Calculated properties

cinnabar-type CdTe (P3121) | PBE (remark: doubtful: the gap is so narrow that the bands may be crossed or inverted) | calculated band gap 0.04 eV [lab value: CdTe (β, F-43m): band gap = 1.44 eV (300 K)]
Ge3C (P63mc) | rSCAN | calculated band gap 0.00 eV
PdIn3 (Pm-3m), same cell size and shape as PdCd3 | PBE (remark: doubtful) | electronic density of states near the Fermi level (within about 0.2 eV) 0.306 states/eV per atom
W3GeO8 (Pmmm) | PBEsol | electronic density of states near the Fermi level (within about 0.4 eV) 0.399 states/eV per atom
ScBN2 (R3m) | HSE06 | calculated lowest direct bandgap 3.955 eV
NaLiBa2As2 (P-62m), (10-10) in-plane biaxial strain of +1.5% | PBE | electron effective mass m* 0.18 m_0
Cu3Au-type Pt3Zn | r2SCAN | V/N 14.8 Å^3/atom [lab value: volume = 14.75 Å³/atom (diffraction)]
Hf3SiO8 (C2/m) | PBEsol | density ρ 8.606 g/cm3 | mean NN distance 1.910 angstrom | unit cell dimension a 9.183 angstrom | b 6.182 angstrom | lattice constant c 4.701 angstrom | conventional-cell β 90.25 deg
NbMoS4 (P-6m2), +0.5% uniaxial strain along [1-100] | PBEsol | calculated band gap 0.00 eV
In5P4As (R3m), +4.5% shear strain between [0001] and [1-100] | PET-MAD-S 1.6 (machine-learned potential) | strain energy 4.045 meV per atom | shearing stress (τ) 1.104 GPa
Pb5C4Ge (P3m1) | optB88-vdW | electronic density of states near the Fermi level (within about 0.2 eV) 0.242 states/eV per atom
Si2CGe (P-4m2), -2% biaxial strain in the (001) plane | PBE | V/N 14.9 Å^3/atom
Mg2C (Fm-3m) | PBEsol | calculated lowest direct bandgap 1.492 eV
ordered Hf0.25Ti0.75O2 (P-4m2) | PBE | formation energy from the elements -3.18 eV/atom
Mg5ZnS6 (C2/m) | r2SCAN | electron effective mass m* 0.42 m_0
Al5InTe3Se3, atomically thin sheet, +4% equibiaxial in-plane strain | PBEsol | electron effective mass m* 0.21 m_0
Rb4PtPdC4 (P-3m1), -3% biaxial strain in the (0001) plane | PET-MAD-S 1.6 (machine-learned potential) | lowest optical phonon frequency at Γ (imaginary shown as negative) 46.25 cm^-1
InGa3Se2S2 (P3m1), 3 GPa | HSE06@PBE | calculated band gap 1.67 eV
4H-ZnS (P63mc) | GW (G₀W₀@PBE) | calculated lowest direct bandgap 3.109 eV [lab value: band gap = 3.85 eV (4H)]
TaRuIrCo (Pmmm) | PBEsol | electronic density of states near the Fermi level (within about 0.2 eV) 0.816 states/eV per atom | mean Fermi speed 4.010 10⁵ m/s
Pd6GeSi2 (P-62m), [11-20] axis strained uniaxially by +1.5% | SevenNet-0 (machine-learned potential) (remark: doubtful: it relaxed to a cell whose proportions differ from the given one's by over 8%) | V/N 15.0 Å^3/atom
Zr2Sn2S7Se (P3m1) | r²SCAN+D3(BJ) | electron effective mass m* 0.63 m_0
RuRh (C2), at 8 GPa | r2SCAN | maximum distance from Ru to its first-shell neighbors 2.690 angstrom | dilatation ΔV/V -2.381 %
PbHfN2 (P3m1), on the lattice of PbTiN2 | PBE | calculated lowest direct bandgap 0.717 eV